Simulation summary

1. HfNI (hafnium nitride iodide), atomically thin sheet, in-plane ε_xx = ε_yy = -2%: GGA-PBEsol (remark: without LO-TO splitting) highest phonon wavenumber at q = 0 (without LO–TO splitting) 625 cm⁻¹
2. tetragonal LiHgSnSb₂ in P4̄m2, no. 115: WC (remark: without LO-TO splitting) highest phonon wavenumber at q = 0 (without LO–TO splitting) 263 cm⁻¹
3. ReTe₂ (rhenium ditelluride), atomically thin sheet: PET-OMat-S (machine-learned potential) (remark: without LO-TO splitting) highest phonon wavenumber at q = 0 (without LO–TO splitting) 222 cm⁻¹
4. tetragonal ordered Mg₀.₅Cd₀.₂₅Zn₀.₂₅O in P4mm, no. 99, uniaxial strain ε = +0.8% along [110]: GGA-PBEsol (remark: without LO-TO splitting) highest phonon wavenumber at q = 0 (without LO–TO splitting) 567 cm⁻¹
5. ScCd2 in I41/amd: PET-OMat-S (machine-learned potential) (remark: without LO-TO splitting) highest phonon wavenumber at q = 0 (without LO–TO splitting) 197 cm⁻¹
6. trigonal In₂GaP₂Sb in P3m1, no. 156: LDA (remark: without LO-TO splitting) highest phonon wavenumber at q = 0 (without LO–TO splitting) 352 cm⁻¹
7. rhombohedral ordered Cd₀.₈Hg₀.₂Se in R3m, no. 160: PET-OMat-S (machine-learned potential) (remark: without LO-TO splitting) highest phonon wavenumber at q = 0 (without LO–TO splitting) 182 cm⁻¹
8. KF in Fm-3m: r²SCAN (remark: without LO-TO splitting) highest phonon wavenumber at q = 0 (without LO–TO splitting) 197 cm⁻¹ [observed: highest zone-centre phonon 185.8 cm⁻¹]